First-principles data

formula, symmetry, system, theory, remark, computed smallest valence-to-conduction band gap at the same k-point [eV], measured
orthorhombic ordered Ta0.25Nb0.75N, #25, [010] axis strained uniaxially by +1.5%, HSE06@PBE, -, 1.197, -
rhombohedral Li4AgI5, #166, -, r²SCAN, -, 3.393, -
orthorhombic ordered GeSe0.5Te0.5, #31, [001]–[010] shear strain: +3.38%, GW (G₀W₀@PBEsol), -, 0.868, -
TiGe, F-43m, -, HSE06, "doubtful: the step to a band edge, which was taken from another method's bands, may not hold here", 0.790, -
rhombohedral LaScO3, #167, under 2 GPa pressure, SCAN, -, 4.670, LaScO3 (Pnma) at ambient pressure: band gap = 6.0 eV (onset of optical conductivity)
β-quartz SiO2, -, -, LDA, -, 7.123, "SiO2 (P42/mnm): optical gap = 8.75 eV (single crystal, 290 K, optical absorption threshold)"
trigonal SiSSe, #156, -, HSE06+D3(BJ), -, 2.228, -
Bi2TeSe, P3m1, -, rVV10, doubtful: the gap is so narrow that the bands may be crossed or inverted, 0.180, -
cubic CsCaBr3, -, under 1.5 GPa pressure, HSE06, -, 5.917, -
sinoite (Si2N2O), -, -, LDA, -, 5.006, -
monoclinic ordered Ge0.5Si0.5O2, #5, (001)-plane biaxial strain: -3.6%, LDA, -, 4.135, -
monoclinic CsKGe2Br6, #6, [100] axis strained uniaxially by -3%, r²SCAN, -, 3.516, -